compound & space group & system & theory & remark & result & lab value \\
\hline
TaSeS & #166 & superlattice with a 4 + 4 repeat & rev-vdW-DF2 & - & volume 21 A^3/atom & - \\
RbCsC2N2 & #6 & superlattice with a 1 + 1 repeat & r2SCAN & - & volume 24 A^3/atom & - \\
CoIr2MgC & #123 & - & HSE03 & - & DOS within ~0.4 eV of E_F 0.250 states/eV per atom; spin polarisation of the electronic states near the Fermi level -46.55 % & - \\
TiSiO4 & #109 & - & r2SCAN & - & conduction-band effective mass 2.23 mₑ & - \\
Mo2V4TiHfN4 & #25 & superlattice with a 1 + 1 repeat & r2SCAN & - & DOS within ~0.4 eV of E_F 0.599 states/eV per atom & - \\
Te2Se & - & ultrathin sheet, bilayer, one layer rotated by 180°, Te directly above Te & rVV10 & doubtful & electron affinity (EA) 5.6 eV & - \\
Ni6SiGe & #225 & superlattice with a 1 + 1 repeat & r2SCAN & - & formation enthalpy -0.3 eV atom⁻¹ & - \\
PtIrCaSi2 & #129 & - & PBEsol & - & formation enthalpy -1.0 eV atom⁻¹ & - \\
PtSnSSe3 & #8 & - & rev-vdW-DF2 & - & theoretical energy gap 0.5 eV & - \\
Ti3Ge & Cmcm & - & PET-OMat-S (machine-learned potential) & - & maximum phonon frequency at Γ (simulation cell) 288.1 cm⁻¹ & - \\
Ni3CoMo & #8 & - & MACE-MPA-0 (machine-learned potential) & - & Debye temperature from elastic constants 480.0 K & - \\
ZnAlY6Mg4 & #10 & superlattice with a 1 + 1 repeat & HSE06 & doubtful: it includes the strain energy of another functional's geometry & formation enthalpy -0.2 eV atom⁻¹ & - \\
Ni2WCrBa2As4 & #21 & superlattice with a 1 + 1 repeat & SevenNet-0 (machine-learned potential) & - & volume 21 A^3/atom & - \\
Sn2In4AgLiSr2 & #39 & superlattice with a 2 + 2 repeat & r2SCAN & - & volume 27 A^3/atom & - \\
GaAlAg2S4 & #156 & superlattice with a 2 + 2 repeat & PBEsol & - & direction-averaged hole mass m_h (harmonic mean) 0.673 mₑ & - \\
AuAgTi2 & #25 & superlattice with a 3 + 3 repeat & HISS & doubtful & volume 17 A^3/atom & - \\
AlRuFeP & #25 & superlattice with a 1 + 1 repeat & SevenNet-l3i5 (machine-learned potential) & - & formation enthalpy -0.4 eV atom⁻¹ & - \\
AuBa2As & #225 & - & r2SCAN & - & theoretical energy gap 0.8 eV & - \\
Cr2Mn3Al & P4/mmm & - & MS2 & - & theoretical energy gap 0.0 eV & - \\
NiSrS3 & #194 & - & HSE06 & - & volume 20 A^3/atom & - \\
BiMgSr & #139 & - & PBEsol & - & formation enthalpy -0.7 eV atom⁻¹ & - \\
RbGdSeS & P2/m & - & r2SCAN & - & total magnetic moment per atom 1.8 μ_B/atom & - \\
V2TaZrGeSi & #6 & superlattice with a 2 + 2 repeat & r2SCAN & - & DOS within ~0.4 eV of E_F 0.447 states/eV per atom & - \\
Cu2SnIn & #164 & superlattice with a 4 + 4 repeat & PBEsol & - & formation enthalpy 0.0 eV atom⁻¹ & - \\
GaInZrTa & #99 & - & HSE06 & - & volume 19 A^3/atom & - \\
TlRbF2 & #38 & superlattice with a 1 + 1 repeat & r²SCAN+rVV10 & - & theoretical density 6.229 g/cm3; average distance from each atom to its closest neighbor 2.562 angstrom; a-axis length 3.989 angstrom; b 3.698 angstrom; lattice constant c 11.85 angstrom; mean nearest-neighbour (NN) distance of thallium for a coordination number of 5 2.661 angstrom & - \\
Pd3Pb & Pm-3m & - & r2SCAN & - & formation enthalpy -0.3 eV atom⁻¹ & formation enthalpy = -118 kJ/mol (give or take 0.032, by direct synthesis calorimetry) \\
Cu6PtPdMg4 & #166 & superlattice with a 1 + 1 repeat & r2SCAN & - & theoretical density 7.355 g/cm3; average distance from each atom to its closest neighbor 2.593 angstrom; a-axis length 4.857 angstrom; lattice constant c 25.86 angstrom; mean nearest-neighbour (NN) distance of palladium for a coordination number of 12 2.713 angstrom; mean nearest-neighbour (NN) distance of platinum for a coordination number of 12 2.711 angstrom & - \\
Ca2Pt2Zn & Immm & - & PBEsol & - & DOS within ~0.4 eV of E_F 0.387 states/eV per atom & - \\
Zn2Ag4Ba2SiGe & #25 & superlattice with a 1 + 1 repeat & r2SCAN & - & formation enthalpy -0.2 eV atom⁻¹ & - \\
AgCdZn4NiFe & #25 & superlattice with a 2 + 2 repeat & r2SCAN & doubtful: it includes the strain energy of another functional's geometry & formation enthalpy 0.1 eV atom⁻¹ & - \\
BaSrAu3Al4As & Pmm2 & 1 + 1 superlattice & PET-OMat-S (machine-learned potential) & - & formation enthalpy -0.6 eV atom⁻¹ & - \\